{"compound": "Fe₆AlGe", "space_group": "P4/mmm, no. 123", "method": "DFT (PBEsol)", "density of states N(E) averaged over approximately EF ± 0.2 eV [states/eV per atom]": 0.552, "spin polarisation near the Fermi level [%]": -53.36, "arithmetic mean of the Voigt and Reuss shear moduli [GPa]": 79.31, "modulus of elasticity (Hill average) [GPa]": 210.2, "elastic stiffness c11 [GPa]": 245.1, "elastic stiffness c12 [GPa]": 179.2}
{"compound": "ordered Hf₀.₅Zr₀.₅AgCuAl", "space_group": "P4̄m2, no. 115", "system": "using the HfZrPd₂Cu₂Al₂ cell parameters", "method": "hybrid DFT (HSE06)", "density of states N(E) averaged over approximately EF ± 0.2 eV [states/eV per atom]": 0.293}
{"compound": "FeAu", "space_group": "P4/nmm, no. 129", "method": "hybrid DFT (HSE06)", "density of states N(E) averaged over approximately EF ± 0.2 eV [states/eV per atom]": 0.386, "spin polarisation near the Fermi level [%]": -40.09, "maximum local spin moment [μB]": 3.338, "expt.": "FeAu (P4/mmm): ordered moment 2.5 μB (film, for Fe)"}
{"compound": "TaSi₂", "space_group": "Cmcm, no. 63", "method": "vdW-DF-cx", "density of states N(E) averaged over approximately EF ± 0.2 eV [states/eV per atom]": 0.418}
{"compound": "Zr₂AuAg", "space_group": "I4/mmm, no. 139", "system": "using the Zr₂AuZn cell parameters", "method": "HSE12", "density of states N(E) averaged over approximately EF ± 0.2 eV [states/eV per atom]": 0.833, "average Fermi velocity [10⁵ m/s]": 5.871}
{"compound": "Cu₃Ni₄Ge₂", "space_group": "P3̄m1, no. 164", "method": "hybrid DFT (HSE06)", "density of states N(E) averaged over approximately EF ± 0.2 eV [states/eV per atom]": 0.399}
{"compound": "Ta₂Co", "space_group": "I4/mcm, no. 140", "method": "r²SCAN-L", "density of states N(E) averaged over approximately EF ± 0.2 eV [states/eV per atom]": 0.872}
{"compound": "TiCo₂Pt", "space_group": "P4/mmm, no. 123", "system": "-0.75% (001) biaxial strain", "method": "WC", "density of states N(E) averaged over approximately EF ± 0.2 eV [states/eV per atom]": 0.877, "average Fermi velocity [10⁵ m/s]": 2.416, "spin polarisation near the Fermi level [%]": -72.54, "maximum local spin moment [μB]": 1.107}
{"compound": "Pt2Mo-type VNi2", "space_group": "Immm", "system": "+3% uniaxial strain along [001], other dimensions held", "method": "DFT (PBEsol)", "density of states N(E) averaged over approximately EF ± 0.2 eV [states/eV per atom]": 0.855, "average Fermi velocity [10⁵ m/s]": 3.458, "E_strained − E_unstrained [meV per atom]": 11.91, "σ (uniaxial, tension positive) [GPa]": 11.08}
{"compound": "La₂CoSn", "space_group": "R3m, no. 160", "system": "-0.8% (112̄0) biaxial strain", "method": "DFT (LDA)", "density of states N(E) averaged over approximately EF ± 0.2 eV [states/eV per atom]": 0.903, "average Fermi velocity [10⁵ m/s]": 2.503, "E_strained − E_unstrained [meV per atom]": 0.540, "average in-plane stress (tensile positive) [GPa]": -0.492}
{"compound": "VAl", "space_group": "R-3m", "method": "rSCAN", "density of states N(E) averaged over approximately EF ± 0.2 eV [states/eV per atom]": 0.836, "average Fermi velocity [10⁵ m/s]": 3.312}
{"compound": "PdAgNiSn₂", "space_group": "P3m1, no. 156", "method": "optB86b-vdW", "density of states N(E) averaged over approximately EF ± 0.2 eV [states/eV per atom]": 0.353}
{"compound": "AuNiTe₂", "space_group": "R3̄m, no. 166", "system": "using the AgNiTe₂ cell parameters", "method": "r²SCAN+rVV10", "density of states N(E) averaged over approximately EF ± 0.2 eV [states/eV per atom]": 0.604, "average Fermi velocity [10⁵ m/s]": 6.700}
{"compound": "Y₂AlN₃", "space_group": "P3̄m1, no. 164", "system": "using the Sc₂AlN₃ cell parameters", "method": "DFT (LDA)", "density of states N(E) averaged over approximately EF ± 0.2 eV [states/eV per atom]": 0.021}
{"compound": "ScCoC₂", "space_group": "Amm2, no. 38", "method": "WC", "density of states N(E) averaged over approximately EF ± 0.2 eV [states/eV per atom]": 0.390}
{"compound": "Hf₃AgCu₂", "space_group": "P4/mmm, no. 123", "method": "TM", "density of states N(E) averaged over approximately EF ± 0.2 eV [states/eV per atom]": 1.316}